DFT results

[DFT (LDA)] RhB2 (space group Pmmn): average volume per atom = 8.9 A^3/atom
[hybrid DFT (HSE06)] Ta2Mo4C3N3 (space group P3m1): computed band gap = 0.00 eV
[SevenNet-l3i5 (machine-learned potential)] BiSb3 (space group R-3m) (remark: without LO-TO splitting): highest optical phonon frequency at Γ = 144 cm-1
[SCAN] Ga2B2P3Sb (space group R3m): directionally averaged hole effective mass (harmonic mean) = 0.234 m_e
[rVV10] BP (space group P-6m2) (remark: without LO-TO splitting): highest optical phonon frequency at Γ = 957 cm-1; vs observed: BP (zinc blende, F-43m): highest zone-centre phonon = 794 cm⁻¹ (300 K, Raman scattering)
[DFT (r2SCAN)] LaPtSi (space group I41md), -1.5% biaxial strain in the (001) plane, other dimensions held: lowest Γ-point phonon frequency excluding acoustic modes (imaginary reported as negative) = 74.60 cm-1
[r2SCAN+SOC] ZrVN (space group P3m1): DOS within ~0.2 eV of E_F = 0.470 states/eV per atom, ⟨v_F⟩ = 2.473 10⁵ m/s
[N12] AgMnInS3 (space group P1), +2% biaxial strain in the (001) plane: average volume per atom = 22.8 A^3/atom
[HSE12s] Mg2Zn2S3Se (space group P3m1), +2% uniaxial strain along [11-20], other dimensions held: computed band gap = 2.97 eV
[r2SCAN+rVV10] Pb4CdS3Se2 (space group I4mm): directionally averaged hole effective mass (harmonic mean) = 0.234 m_e
[hybrid DFT (HSE06)] LaRh2B2C (space group I4/mmm), on the lattice of LaRh2B2N: DOS within ~0.2 eV of E_F = 0.251 states/eV per atom
[r2SCAN+D3(BJ)] BiIn3Se6 (space group Pm): average In-site bond length (6 nearest neighbors) = 2.846 Å
[DFT (PBEsol)] A-lanthanum oxide (remark: without LO-TO splitting): highest optical phonon frequency at Γ = 438 cm-1; vs observed: highest zone-centre phonon = 408 cm⁻¹ (single crystal, Raman spectroscopy)
[PET-OMat-S (machine-learned potential)] SrCaRh2Zn (space group Imm2): Hill shear modulus = 24.49 GPa, Hill Young's modulus E_H = 65.37 GPa, ν_VRH = 0.335, longitudinal sound velocity v_l (polycrystalline) = 4.038 km s⁻¹, polycrystalline transverse sound velocity = 2.013 km s⁻¹, Debye temperature derived from elastic moduli = 240.3 K
[PBEsol+DMFT] Ca2Co3Au (space group R-3m), +2% biaxial strain in the (10-10) plane, other dimensions held: highest long-lived on-site d-electron moment in the paramagnetic (PM) phase = 1.081 μ_B, instantaneous d-shell moment (maximum over sites) = 1.640 μ_B, quasiparticle mass enhancement 1/Z = 3.942
[vdW-DF2] SrZrN2 (space group R-3m), +1.2% biaxial strain in the (0001) plane: energy difference ΔE with respect to the unstrained lattice = 4.560 meV/atom, mean biaxial stress (tension positive) = 3.791 GPa
[DFT (r2SCAN)] Ta3W (space group Cmcm): electron-phonon interaction constant lambda = 0.572, electron MFP at 300 K = 5.625 nm
[mTASK] Ag2AlInO4 (space group C2/m): electron effective mass m* = 0.40 m_e
[hybrid DFT (HSE06)] Sn2PbSi (space group I-42d), -2% uniaxial strain along [110]: average volume per atom = 31.7 A^3/atom
[HSE12s] rock-salt ScSe (space group Fm-3m) (remark: without LO-TO splitting): highest optical phonon frequency at Γ = 250 cm-1
[MACE-MPA-0+D3(BJ) (machine-learned potential)] Ga6NP4As (space group R3): E_form = -0.34 eV atom⁻¹
[DFT (PBEsol)] Cr2Pt3 (space group I4/mmm): average volume per atom = 13.5 A^3/atom
[MS0] NaGaSiO4 (space group I-4) (remark: doubtful): directionally averaged hole effective mass (harmonic mean) = 3.139 m_e
[rVV10] P2S3 (space group P-1): average volume per atom = 23.4 A^3/atom